Calculated properties

Task: estimate the Stillinger-Weber (force field) result for Cd₆Se₅Te in No. 156.
Answer: elastic tensor component C44 26.42 GPa, Poisson's ratio from the Hill-averaged bulk and shear moduli 0.266, polycrystalline P-wave velocity 3.906 km s⁻¹, polycrystalline transverse sound velocity 2.206 km s⁻¹ and Debye temperature from elastic constants 238.7 K

Q: What does PET-OMat-S (machine-learned potential) give for CoPtGeSi in No. 31?
A: The K0 is 165 GPa.

Q: What does EAM (force field) give for AgCuAl in P3m1 (remark: without LO-TO splitting)?
A: The maximum zone-center phonon frequency (no LO-TO splitting) is 260 cm⁻¹.

Q: What does r²SCAN give for stannite copper cadmium germanium selenide in No. 121 (-3.6% equibiaxial strain in (001), other strain components zero)?
A: The E_strain is 30.18 meV atom⁻¹ and the mean in-plane normal stress in the tension-positive convention is -6.155 GPa.

Q: What does optB88-vdW give for SnGe₃Se₂Te₂ in No. 6 (remark: doubtful: it includes the strain energy of another functional's geometry)?
A: The formation energy is -0.21 eV/atom.

Q: What does PBEsol give for Nb₂Pd₃Se₈ in No. 55 (P = 3 GPa)?
A: The largest Pd–ligand distance in the first coordination shell is 2.496 Å and the relative change in volume ΔV/V0 is -7.934 %.

Q: What does MACE-MPA-0 (machine-learned potential) give for FeNi₃ in No. 166 (+1% axial strain in the [112̄0] direction)?
A: The E_strain is 0.741 meV atom⁻¹ and the uniaxial stress σ (positive in tension) is 2.078 GPa.

Q: What does revPBE give for a sheet of Re₂Se₃S (remark: doubtful: it includes the strain energy of another functional's geometry)?
A: The formation energy is -0.21 eV/atom.

Task: estimate the AM05 result for cubic germanium monosulfide in No. 225.
Answer: atomic volume 19.0 Å³ per atom
In the lab, GeS (Pnma) shows a volume of 20.54 Å³/atom (diffraction).

Task: estimate the LDA result for HfSiC2 in P63mc.
Answer: formation energy -0.07 eV/atom

Task: estimate the PW91 result for Ba2PbGeF12 in C2/m (-4.5% uniaxial strain along [010], other dimensions held).
Answer: electron band mass 1.29 m0

Task: estimate the RPBE result for CdZn₂Mg₃S₃Se₃ in No. 157.
Answer: mh* (harmonic average over directions) 0.380 m0